DFT results

r²SCAN predicts that CoAl2 (331) (Fm-3m, no. 225) (spin-unpolarized) has a work function φ of 4.4 eV. r2SCAN+DMFT at 600 K with a fixed double counting gives Nb3Mn2Ge (I4_1/amd, no. 141) (double counting: fixed, bands: r2scan, kelvin: 600) a smaller of the magnetic-ion shares of the valence and conduction band edge states in DMFT, taken as 0 when no gap exists or a wide band sets it of 0.00 %. r2SCAN+U predicts that BiCu3Fe4O12 (Im-3, no. 204) has a volume of 10 Å³/atom. r2SCAN+U predicts that CrWO3 (2-1-16) (R-3, no. 148) has a specific surface energy of 1.8 J m⁻². r²SCAN predicts that Ga3WN5 (Cmc2_1, no. 36) has a D_calc of 8.03 g/cc, an energy above the convex hull of competing phases of 105 meV atom⁻¹ and an E_coh per atom of 4.98 eV per atom. r2SCAN+U+rVV10 gives TiTaF7 (C222_1, no. 20) a D_calc of 4.96 g/cc and an energy above the convex hull of competing phases of 66 meV atom⁻¹. r²SCAN predicts that CoAgSnGe2 (P1, no. 1) has a D_calc of 7.09 g/cc, an energy above the convex hull of competing phases of 91 meV atom⁻¹, an E_coh per atom of 3.67 eV per atom and a density of states at the Fermi level of 0.16 per eV per atom. r²SCAN gives ordered Hf0.5Ti2.5N2 (C2/m, no. 12) a formation enthalpy of -1.6 eV per atom. r2SCAN+U predicts that LaCo2F7 (Cm, no. 8) has a computed VBM–CBM gap of 3.9 eV. r2SCAN+rVV10 gives Ir2WTe6 (P-1) a volume of 26 Å³/atom. r²SCAN gives KMoO2 (P-1, no. 2) a net magnetization of 0.0 μB per atom. r²SCAN gives NbPtGe (Pnma) a computed VBM–CBM gap of 0.0 eV. In experiments on NbPtGe (Pnma), the band gap is 0 eV (metallic, no gap). r²SCAN gives BeB2O4 (Pmn2_1, no. 31) a modulus of elasticity in shear of 157 GPa and a modulus of elasticity of 377 GPa. r²SCAN predicts that Ca8SnO10 (Pmma, no. 51) (spin-unpolarized) has a volume of 14 Å³/atom. r2SCAN+rVV10 gives Sc2GeSe5 (C2/c, no. 15) a computed minimum vertical gap between the valence and conduction bands of 1.50 eV. r2SCAN+rVV10 predicts that PtSnO (P4/nmm, no. 129) has a volume of 15 Å³/atom.